Computed values

Crystal	Space group	Case	Functional	Remark	Result	experimental value
GeSe2	Fdd2	-	GGA-PBE	-	lattice constant a 11.77 Å; lattice parameter b 24.15 Å; lattice parameter c 8.549 Å; crystal density 3.782 g/cm^3; avg. NN distance r$_{NN}$ 2.396 Å; shortest interatomic distance 2.395 Å	GeSe2 (amorphous): density 4.16 g/cm³ (293 K)
β-V$_{2}$Mn$_{2}$O$_{7}$	-	(010)-oriented surface, 12.8 Å thick film	MACE-MPA-0 (machine-learned potential)	-	surface energy 0.72 J/m^2	-
ordered Hf$_{0.5}$Ti$_{0.5}$Ge	Amm2	(010)-oriented surface, 7.7 Å thick film	GGA-PBEsol	-	work function Φ 3.93 eV	-
TaAs2	C2/m	(110) surface, 9.3 Å film	PET-OMAD-S (machine-learned potential)	-	surface energy 1.49 J/m^2	-
RhCo$_{3}$Ru$_{2}$	P3m1	-	GGA-PBEsol	doubtful: the cell and its end members may not have kept one structure	formation energy referenced to the P$\bar{3}$m1 phases of RuCo$_{2}$ and RuRh$_{2}$ 17.82 meV per atom	-
Ti$_{5}$Se$_{4}$	I4/m	neutral interstitial Ti, 27-atom supercell	GGA-PBE	-	mean density of states in a window of roughly ±0.4 eV centred on E$_{F}$ 0.763 states/eV per atom	-
Ag$_{8}$NaK$_{3}$S$_{6}$	Cm	-	PET-OMAD-S (machine-learned potential)	-	average volume per atom 21.5 Å^3/atom	-
TiN	P$\bar{6}$m2	(11$\bar{2}$0)-oriented surface, 7.2 Å thick film	GGA-PBEsol	-	work function Φ 3.91 eV	TiN (Fm-3m): work function 3.9 eV (device electrode)
SnPbCs$_{2}$Br$_{4}$Cl$_{2}$	I4/mmm	-	GGA-PBEsol	-	computed band gap 0.77 eV	-
ZnHgCdS$_{3}$	P3m1	-	HSE06@PBE	-	computed largest energy gap near the Fermi level 1.387 eV; computed gap between the highest occupied and lowest unoccupied levels 1.387 eV	-
ZrAlB4	Pmmm	under +1% of biaxial strain in the (001) plane ({10-10} on the underlying hexagonal axes)	GGA-PBE	-	mean density of states in a window of roughly ±0.4 eV centred on E$_{F}$ 0.173 states/eV per atom	-
Cu$_{7}$InO$_{4}$	C2/m	neutral vacancy on the Cu sublattice (site 3 of 4), 24-atom supercell, referenced to the pure elements	PET-MAD-S 1.6 (machine-learned potential)	-	energy of formation 0.35 eV	-
CuAg	-	(001) film, ≈9 Å thick, Ag → Ni substitution at the outermost Ag sites	GGA-PBEsol	-	work function Φ 4.85 eV	-
NbW	Cmmm	(010) surface, 20.5 Å film	GGA-PBEsol	-	work function Φ 4.88 eV	-
NiCoSi$_{4}$	P4/mmm	Ru atom occupying a Co lattice site, site fraction 1/4	AM05	doubtful: it includes the strain energy of another functional's geometry	substitution energy E$_{sub}$ 1.02 eV	-
Fe	Fm$\bar{3}$m	-	LDA	doubtful	mean density of states in a window of roughly ±0.4 eV centred on E$_{F}$ 1.631 states/eV per atom	-
ordered Ga$_{0.25}$Al$_{0.75}$N	Cm	Pb atom occupying an Al lattice site (site 2 of 3), doped with 16.7% Pb, biaxially strained by +2.4% in the (001) plane ({10-11} in parent hexagonal indices)	PBE+D3(BJ)	-	computed largest energy gap near the Fermi level 1.456 eV; computed gap between the highest occupied and lowest unoccupied levels 0.000 eV	Ga0.25Al0.75N (alloy, P63mc): band gap 5.2 eV (film, doped, 295 K, photoluminescence)
CdPb$_{3}$Te$_{4}$	R$\bar{3}$m	-	GGA-PBEsol	-	computed largest energy gap near the Fermi level 0.294 eV; computed gap between the highest occupied and lowest unoccupied levels 0.294 eV	-
AuIn2	Fm-3m	Si substituting for In, 1 in 16	GGA-PBEsol	-	mean density of states in a window of roughly ±0.4 eV centred on E$_{F}$ 0.323 states/eV per atom	-
cuprite Cu$_{2}$O	-	(111)-oriented surface, 4.9 Å thick film	GGA-PBEsol	-	surface energy 0.90 J/m^2	-
Pt$_{2}$ZrSe$_{2}$S$_{4}$	-	sheet	r²SCAN	-	ionization energy 6.19 eV	-
Hf$_{2}$GeSiO$_{8}$	I$\bar{4}$	-	GGA-PBEsol	-	lattice constant a 4.779 Å; lattice parameter c 10.40 Å	-
SnHf$_{5}$C$_{6}$	P$\bar{6}$2m	-	PET-MAD-S 1.6 (machine-learned potential)	-	average volume per atom 15.0 Å^3/atom	-
LiNa$_{3}$Cs$_{4}$Si$_{2}$O$_{8}$	P1	-	MACE-MPA-0 (machine-learned potential)	-	shear modulus (VRH average) 10.35 GPa; VRH-averaged elastic modulus E 27.75 GPa; maximum zone-centre phonon frequency ω$_{max}$ of the modelled cell 891.0 cm⁻¹; ν (Hill average) 0.340; polycrystalline longitudinal sound velocity 3.295 km s⁻¹; transverse acoustic velocity v$_{T}$ in polycrystalline form 1.622 km s⁻¹	-
β-Co	-	substitutional Pd, site fraction 1/27	GGA-PBEsol	-	mean density of states in a window of roughly ±0.4 eV centred on E$_{F}$ 1.115 states/eV per atom; spin polarisation of the electronic states near the Fermi level -62.67 %; total spin moment m$_{s}$ of the cell 42.85 μ_B; largest single-site spin moment (m$_{max}$) 1.660 μ_B	-
NbWTe4 (niobium tungsten telluride)	P-6m2	arsenic substituting for tellurium (As_{Te}) (next to 3 Nb), 1/16 substitution	rev-vdW-DF2	-	lattice constant a 3.587 Å; lattice parameter c 13.87 Å; ⟨d⟩ from the doped site to its 3 NNs 2.563 Å; volume change per atom -0.891 %	-
rock-salt ZrN	-	(001)-oriented surface, 4.6 Å thick film	GGA-PBEsol	-	work function Φ 2.62 eV	ZrN (Fm-3m): work function 3.9 eV
ordered Zr$_{0.5}$Ti$_{0.5}$O$_{2}$	P2/c	neutral vacancy on the Ti sublattice, 36-atom supercell	GGA-PBEsol	doubtful	total spin moment m$_{s}$ of the cell 4 μ_B	-
NdAu2Si2 (neodymium gold silicide)	I4/mmm	(100) surface, 4.3 Å slab	GGA-PBEsol	not the ground state	work function Φ 4.17 eV	-
alpha-CaF$_{2}$	-	-	rSCAN	-	computed band gap 7.71 eV	band gap 12.0 eV (fluorite)
ReTaSi$_{4}$	C2/m	(100)-oriented surface, 7.9 Å thick film	PET-OMAD-S (machine-learned potential)	-	surface energy 1.86 J/m^2	-
B20 CoSi	P2$_{1}$3	(001)-oriented surface, 4.4 Å thick film	GGA-PBEsol	-	work function Φ 4.72 eV	CoSi (P213): work function 4.87 eV (polycrystal)